Calculated properties

DFT (r2SCAN) predicts that In3Ru2Ti3 (P-62m) has a lattice constant a of 7.274 Å, a unit-cell edge length c of 3.078 Å, a volumetric mass density of 8.124 g/cm^3 and a nearest-neighbor distance averaged over all atoms of 2.733 Å.

rev-vdW-DF2 gives C22H18O2 (P-1) (at 1 GPa) (remark: doubtful) a harmonic average of the effective mass of holes over crystal directions of 3.427 mₑ.

MS2 gives AlRh2Nb2Sb (I-42d) (remark: doubtful: it includes the strain energy of another functional's geometry) a formation energy of -0.55 eV/atom.

HSEsol predicts that ordered Pt5Al0.5Ga0.5As (I4/mmm) has a B_0 of 244 GPa.

PET-OMat-S (machine-learned potential) gives ordered In0.5Al1.5NP (P3m1) a formation energy of -0.43 eV/atom.

BLYP gives AlTi2N (P63/mmc) (+1.5% biaxial strain in the (11-20) plane) a density of states N(E) averaged over approximately E_F ± 0.2 eV of 0.487 states/eV per atom.

rev-vdW-DF2 predicts that Sb2NaTe4 (P3m1) has an atomic volume of 33.2 Å³ per atom.

mBJ predicts that layered perovskite distrontium titanate (remark: doubtful) has an average electron effective mass of 0.80 mₑ.

DFT-PBEsol gives CuAg2NTe4 (P-421m) a calculated band-gap energy of 0.00 eV.

SG4 gives Zn2LaSrSi2 (P-3m1) a formation energy of -0.57 eV/atom.

hybrid DFT (HSE06) gives UTlF6 (R-3) (remark: doubtful) an elastic constant C44 of 3.46 GPa, a ν_VRH of 0.269, a longitudinal sound speed in the polycrystalline material of 1.579 km s⁻¹, a transverse elastic wave velocity in the polycrystal of 0.887 km s⁻¹ and a Debye characteristic temperature from elastic data of 109.2 K.

HSE06@PBE gives tungstia (P21/c) a calculated band-gap energy of 3.11 eV. In experiments on WO3 (phase not stated), the band gap is 2.7 eV (indirect, approximate).

DFT (r2SCAN) predicts that SnCoLa (P4/nmm) has a density of states N(E) averaged over approximately E_F ± 0.2 eV of 0.464 states/eV per atom, a spin polarization around the Fermi energy of -25.16 % and a largest local magnetic moment (spin contribution) of 1.778 μB.

DFT-PBEsol gives Bi2InAu2 (P21/m) (+1.6% biaxial strain in the (100) plane) (remark: doubtful) a longest Au bond length in the first coordination shell of 3.302 Å.

DFT (r2SCAN) predicts that Pb4Mn (Fmmm) (+2% biaxial strain in the (001) plane, other dimensions held) (remark: not the ground state; doubtful: the average over energy may be far from the value at the Fermi level itself, and can even change the other way) has a density of states N(E) averaged over approximately E_F ± 0.4 eV of 0.601 states/eV per atom.

CHGNet 0.3.0 (machine-learned potential) gives AgCuCl6 (R-3) (at 4.5 GPa) an atomic volume of 19.5 Å³ per atom.

hybrid DFT (HSE06) predicts that RuTa7 (I4/mmm) has a frequency of the lowest Γ-point optical mode (negative values denote imaginary frequencies) of 106.7 cm^-1.

MS1 gives ordered MgMnS1.5Te0.5 (Cm) (spins parallel) a magnetization M of 1.25 μ_B/atom.

rev-vdW-DF2 gives VHf3S8 (R-3m) an atomic volume of 21.4 Å³ per atom.

MACE-MPA-0 (machine-learned potential) gives In6NPAs4 (Pm) (remark: without LO-TO splitting) a highest phonon wavenumber at q = 0 (without LO–TO splitting) of 448 cm^-1.

hybrid DFT (HSE06) gives Mo3Fe (Pm-3n) (remark: without LO-TO splitting) a highest phonon wavenumber at q = 0 (without LO–TO splitting) of 273 cm^-1.

PET-OMAD-S (machine-learned potential) gives ordered Mg0.5Zn0.5Pt3 (Fm-3m) (-0.8% biaxial strain in the (111) plane) an atomic volume of 14.6 Å³ per atom.

hybrid DFT (HSE06) predicts that ZrNi2Al5 (I4/mmm) has a density of states N(E) averaged over approximately E_F ± 0.2 eV of 0.211 states/eV per atom.

hybrid DFT (HSE06) predicts that SrCa3Cu4 (P3m1) has a density of states N(E) averaged over approximately E_F ± 0.2 eV of 0.428 states/eV per atom.

DFT-PBEsol gives SrPtO3 (Cmcm) (remark: doubtful) a harmonic average of the effective mass of holes over crystal directions of 1.753 mₑ.

r2SCAN+D3(BJ) gives CF3I (Cmce) a lattice constant a of 7.137 Å, a cell length b of 5.818 Å, a unit-cell edge length c of 19.71 Å, a volumetric mass density of 3.179 g/cm^3, a nearest-neighbor distance averaged over all atoms of 1.497 Å and a smallest first-neighbour distance of carbon of 1.329 Å. In the lab, it shows a = 7.535, b = 5.849, c = 19.323 Å (130 K, high-resolution neutron powder diffraction, on the paper's own axes).

DFT (LDA) gives In2MoNaF6 (P4/mmm) (P4/mmm order with 33% unlike pairs) (remark: doubtful: it includes the strain energy of another functional's geometry) a relative energy vs. Fm-3m ordering of 69.53 meV atom⁻¹.

hybrid DFT (HSE06) gives Ir4Mn5 (I4/mmm) (at 3 GPa) (remark: not the ground state; doubtful: the cell isn't fully relaxed) a magnetization M of 2.17 μ_B/atom.

DFT (LDA) gives Bi2SeTe2 (R3m) (remark: doubtful: it includes the strain energy of another functional's geometry) a formation energy of -0.26 eV/atom. In experiments on Bi2SeTe2 (R-3m), the formation enthalpy is -112 kJ/mol.

DFT (r2SCAN) predicts that Pb4PdCa (Cmcm) has a density of states N(E) averaged over approximately E_F ± 0.4 eV of 0.468 states/eV per atom.

DFT (r2SCAN) gives Mg2SbAs3 (Cmc21) a volumetric mass density of 3.965 g/cm^3, a nearest-neighbor distance averaged over all atoms of 2.582 Å, a lattice constant a of 12.86 Å, a cell length b of 7.379 Å, a unit-cell edge length c of 6.975 Å and a mean distance d_avg of the 4 nearest atoms from the As site of 2.618 Å.

DFT-PBEsol gives TiAgTe2 (Cm) a density of states N(E) averaged over approximately E_F ± 0.4 eV of 0.605 states/eV per atom.